DFT results

Pd$_4$Se(100) deposited on polar orthorhombic ZrO$_2$(210), fit 2 by r2SCAN+rVV10 → shortest distance across 2.08 Å, interface dipole 0.344 eV
Nb$_5$Te$_4$(110) deposited on TaN(11$\bar{2}$0) [P$\bar{6}$2m] by r2SCAN+rVV10 → shortest distance across 2.09 Å
NdMg$_2$(110) deposited on Co$_2$Si(001) by r2SCAN+rVV10 → work of separation 3.19 J/m², shortest distance across 2.47 Å, contact potential -1.51 eV
Au(100) deposited on Cu$_2$WS$_4$(001) by r2SCAN+rVV10 → shortest distance across 2.49 Å, interface dipole 0.349 eV
In$_{0.625}$Al$_{0.375}$As$_{0.9375}$Sb$_{0.0625}$/Al$_x$Ga$_{1-x}$Sb (x = 0.875) heterojunction on GaSb(001) by HSE06+SOC → electron barrier from the first layer into the second 0.938 eV, hole barrier from the first layer into the second -0.285 eV, calculated first layer's gap 0.742 eV, calculated second layer's gap 1.39 eV
LiBr(110) deposited on MgH$_2$(100), fit 3 by r2SCAN+rVV10 → work of separation 0.365 J/m², shortest distance across 1.84 Å, interface dipole -0.331 eV
P-6m2 NbN(10-10) on P42/mnm GeO2(100) by r2SCAN+rVV10 (remark: this method failed a lab check: work of separation) → work of separation 1.15 J/m²
AlF$_3$(01$\bar{1}$2)/TcP$_3$(100) by r2SCAN+rVV10 with HSE06 band edges → valence offset (film less substrate) -6.33 eV, conduction offset (film less substrate) 3.46 eV
YN(100)/MgGeN$_2$(100) by r2SCAN+rVV10 with HSE06 band edges → valence offset (film less substrate) 1.66 eV, conduction offset (film less substrate) -1.44 eV
Ru3W on amorphous HfSiO4 by r²SCAN (remark: a learned potential made the glass) → work function of the parted electrode 4.33 eV, unrelaxed work of separation 1.23 J/m²
VSi2 on AlGaSb2(001) by r2SCAN with HSE06 band edges (remark: this method failed a lab check: a barrier's change between two contacts on one III–V crystal; this method failed a lab check: a barrier's change between two nitrides or other such compounds on Si or Ge) → electron barrier 0.659 eV, hole barrier 0.189 eV
CaNb$_2$O$_4$(010)/PtS(110) by r2SCAN+rVV10 with HSE06 band edges → valence offset (film less substrate) 1.08 eV, conduction offset (film less substrate) 1.61 eV
rock-salt NbN(100) deposited on SnF$_4$(001) by r2SCAN+rVV10 (remark: this method failed a lab check: work of separation) → work of separation 1.95 J/m²
tetragonal dizirconium silicide (Zr$_2$Si) [I4/mcm] by r²SCAN → volume 19.4 Å³/atom [observed: volume = 19.39 Å³/atom (diffraction)]
InTe(111) deposited on TlErS$_2$(0001) by r2SCAN+rVV10 (remark: this method failed a lab check: work of separation) → work of separation 0.326 J/m²
Fe(110) deposited on Ba$_2$OTe(001) by r2SCAN+rVV10 → shortest distance across 2.88 Å, interface dipole 3.06 eV
In$_x$Ga$_{1-x}$As (x = 0.25)/Al$_x$Ga$_{1-x}$As (x = 0.0625) heterojunction on AlAs$_{0.9375}$P$_{0.0625}$(001) by HSE06+SOC → electron barrier from the first layer into the second 0.283 eV, hole barrier from the first layer into the second 0.144 eV, calculated first layer's gap 0.948 eV, calculated second layer's gap 1.38 eV
CaAl$_4$O$_7$(100) deposited on BaAl$_2$O$_4$(0001) by r2SCAN+rVV10 → work of separation 1.97 J/m², shortest distance across 1.74 Å, interface dipole -0.0533 eV
NbB(010)/InGaAs$_2$(112) [zincblende (110)] interface by r2SCAN+rVV10 with HSE06 band edges (remark: this method failed a lab check: a barrier's change between two metals on one substrate) → electron barrier 0.166 eV, hole barrier 0.393 eV
Ga$_7$Te$_{10}$(01$\bar{1}$2)/Sc$_2$S$_3$(001) by r2SCAN+rVV10 with HSE06 band edges → valence offset (film less substrate) 0.767 eV, conduction offset (film less substrate) 0.323 eV
HfB$_2$/AlGaAs$_2$(001) stack by r2SCAN with HSE06 band edges (remark: this method failed a lab check: a barrier's change between two contacts on one III–V crystal; this method failed a lab check: a barrier's change between two nitrides or other such compounds on Si or Ge) → electron barrier 0.590 eV, hole barrier 1.15 eV
K$_3$OI(110)/Ca$_3$AsN(100) by r2SCAN+rVV10 with HSE06 band edges → valence offset (film less substrate) -1.57 eV, conduction offset (film less substrate) -0.841 eV
trigonal MoAlGe [P3$_2$12] by r²SCAN → bulk modulus 176 GPa
bilayer with LaOI on top of Mo$_x$W$_{1-x}$S$_2$ (x = 0.5) by r2SCAN+rVV10 → binding energy 13.1 meV/Å², spacing 3.61 Å, interface dipole -0.0879 eV